First-principles data

Crystal; Space group; Theory; Remark; Result; expt.
C3H10NBr; P21/m; r2SCAN+rVV10; -; volume 9 Å³ per atom; volume = 9.35 Å³/atom (100 K, diffraction)
Ni6GaSn; P4/mmm; r²SCAN; -; "mean Bader basin volume (Ni) 11.5 Å³; mean Bader basin volume (Ga) 11.1 Å³; mean Bader basin volume (Sn) 14.6 Å³"; -
Rh4Zn3Sn; R-3m; r²SCAN; -; "electrons per atom (filled shells, Sn 5p) 2.8; band centre from the Fermi level (filled shells, Sn 5p) -4.34 eV"; -
Cs3Y3ThTe8; R-3m; r2SCAN+rVV10; -; "electrons per atom (filled shells, Te 5s) 1.7; band centre from the valence band top (filled shells, Te 5s) -10.06 eV; electrons per atom (filled shells, Te 5p) 4.7; band centre from the valence band top (filled shells, Te 5p) -1.54 eV"; -
BaYAgTe3; P21/m; r2SCAN+rVV10; -; formation energy -1.5 eV per atom; -
cubic perovskite CsVF3; -; r2SCAN+U; -; net magnetic moment 0.0 μB per atom; -
Zr4IrGa; P4/mcc; r²SCAN; -; "field gradient Vzz (Zr) 7.50 ×10²¹ V/m²; field gradient's asymmetry (Zr) 0.52; quadrupole coupling size (Zr) 31.9 MHz; highest NQR line (Zr) 9.13 MHz; field gradient Vzz (Ga) 6.60 ×10²¹ V/m²; field gradient's asymmetry (Ga) 0.00"; -
Zr5TiIn3; P63/mcm; r²SCAN; -; "states at the Fermi level per eV per atom of its element (Zr 4d) 1.14; states at the Fermi level per eV per atom of its element (Ti 3d) 0.68; states at the Fermi level per eV per atom of its element (In 5s) 0.020; states at the Fermi level per eV per atom of its element (In 5p) 0.19"; -
Mg4NbRh5; P4/mmm; r²SCAN; -; "width of hyperbolic range 0.00 eV; mean interband ε2 from 800 to 2500 nm 41"; -
Mg2Rh4Ga3; C2/m; r²SCAN; -; "unscreened plasma energy of free electrons 4.63 eV; least unscreened plasma energy over polarisations 2.63 eV; lowest plasmon 18.13 eV; sunlight absorbed by an opaque piece 44 %; daylight through a 10 nm film 26 %; width of hyperbolic range 0.00 eV"; -
AmSn(PO4)2; C2/m; r²SCAN; -; net magnetic moment 0.6 μB per atom; -
Sr3Fe2NbO9; P-3m1; r2SCAN+U; metallic, and in good metals electrons carry most of the heat; "bulk over shear modulus 1.92; longitudinal sound speed 7.19 km/s; transverse sound speed 3.98 km/s; mean sound speed 4.44 km/s; Debye temperature 574 K; minimum lattice thermal conductivity 1.6 W/(m K)"; -
LaMnC2; Amm2; r²SCAN; -; "interband ε2 (0.5 eV) 0.57; interband ε2 (0.75 eV) 3.8; interband ε2 (1 eV) 7.4; interband ε2 (1.25 eV) 8.5; interband ε2 (1.5 eV) 10; interband ε2 (2 eV) 18"; -
TiTaMoRh; F-43m; r²SCAN; -; "electrons per atom (filled shells, Rh 4d) 8.1; band centre from the Fermi level (filled shells, Rh 4d) -3.82 eV"; -
Y2Te; C2/m; r2SCAN+rVV10; -; states at Fermi level with spin-orbit coupling 0.63 per eV per atom; -
RbMoO2(AsO4); Fddd; r²SCAN; -; "gap slope with pressure 45.2 meV/GPa; calculated gap slope with log volume -1.69 eV; calculated least direct gap slope with log volume -1.69 eV; hydrostatic bulk modulus 37.5 GPa"; -